First-principles data

formula	space group	case	functional	remark	effective mass of electrons [m₀]	measured
rhombohedral Sn2GeSiO6	R3, No. 146	-	DFT-PBEsol	-	0.88	-
rhombohedral yttrium aluminum oxide YAlO3	R32, No. 155	+1.2% uniaxial strain along [1-100]	DFT-PBEsol	-	0.48	-
GeSe	-	atomically thin sheet, -1.6% uniaxial strain in its plane, at right angles to a shortest lattice vector	DFT-PBEsol	-	0.32	-
orthorhombic AuHO	Aem2, No. 39	-2.4% biaxial strain in the (100) plane, other dimensions held	r²SCAN+D3(BJ)	-	0.66	-
orthorhombic silver lithium tantalum oxide AgLiTa2O6	Cmmm, No. 65	-	DFT-PBE	-	0.43	-
orthorhombic zinc lead zirconium sulfide ZnPbZr2S6	Pmm2, No. 25	-	DFT-r2SCAN	-	0.79	-
cubic HfOS	P213, No. 198	-	DFT-PBE	-	0.93	-
tetragonal ordered Ga0.5Al0.5P	P-4m2, No. 115	-	MS2	doubtful	0.37	-
monoclinic aluminum scandium tantalum oxide AlScTa2O8	P2, No. 3	+3% uniaxial strain along [001]	GLLB-SC	-	1.58	-
β-Si3N4	-	-1% biaxial strain in the (10-10) plane	DFT-PBE	-	0.51	Si3N4 (amorphous): electron mass = 0.5 m_e (film, approximate value)
trigonal barium cadmium phosphide BaCd2P2	P-3m1, No. 164	+0.5% biaxial strain in the (11-20) plane	DFT-r2SCAN	doubtful	0.15	-
hexagonal B2NP	P-6m2, No. 187	at 2 GPa	PBE+D3(BJ)	-	0.10	-
trigonal InBN2	P3m1, No. 156	-	DFT (LDA)	-	0.19	-
orthorhombic Al3B5N8	Imm2, No. 44	at 3 GPa	optB88-vdW	-	0.87	-
Ga4PAs3	Amm2	-	DFT-PBE	-	0.03	GaP0.25As0.75 (alloy, F-43m): electron mass = 0.15 m_e (5.7e+18 carriers per cm³, 300 K, n-type, reflectivity and Faraday rotation)
In2GaAl3N6	Cm	-0.75% biaxial strain in the (001) plane	DFT-PBEsol	-	0.20	-
orthorhombic magnesium cadmium zinc oxide MgCdZn2O4	Amm2, No. 38	-0.75% uniaxial strain along [010]	DFT-PBE	-	0.18	-
MoSSe	P63mc	-	PBE+D3(BJ)	-	0.55	-
monoclinic ordered Hf0.25Zr0.75O2	P2, No. 3	-	DFT-r2SCAN	-	1.46	-
orthorhombic ordered Sn0.25Ge0.75O2	Cmmm, No. 65	-	PBEsol+D3	-	0.18	-
rhombohedral PbGe4Se3Te2	R3m, No. 160	-	optB88-vdW	-	0.22	-
monoclinic TiSiO4	C2, No. 5	+1% biaxial strain in the (010) plane	WC	doubtful	1.96	-
ScIn2BN4	P3m1	-	DFT (LDA)	-	0.16	-
rhombohedral B6N5Sb	R32, No. 155	-	GFN1-xTB (tight binding)	doubtful: it relaxed to a cell whose proportions differ from the given one's by over 8%	1.06	-
HfWO5	Cm	+0.5% biaxial strain in the (100) plane	DFT-PBEsol	doubtful	0.70	-
MgZnO2	P-3m1	-	r²SCAN+D3(BJ)-ATM	-	0.35	-
tetragonal CdHgBr2I2	P-4m2, No. 115	-	PBE+D3	-	0.26	-
orthorhombic TiGeSi2O8	Immm, No. 71	+2% biaxial strain in the (100) plane	DFT-r2SCAN	doubtful	1.13	-
orthorhombic aluminum tantalum niobium oxide Al2TaNbO8	Pnc2, No. 30	+0.75% biaxial strain in the (100) plane	DFT-PBEsol	-	1.01	-
cubic silver lithium scandium chloride Ag2LiScCl6	Fm-3m, No. 225	-	TASK	-	0.49	-
orthorhombic sodium indium sulfide NaInS2	Pna21, No. 33	-	PBE+D3	-	0.30	-
orthorhombic strontium titanium oxide SrTiO3	Imma, No. 74	-	DFT-r2SCAN	-	0.62	SrTiO3 (Pm-3m): electron mass = 1.8 mₑ (roughly, a density-of-states mass, at light doping, below 9 K, from the electronic specific heat, on Nb-doped single crystals)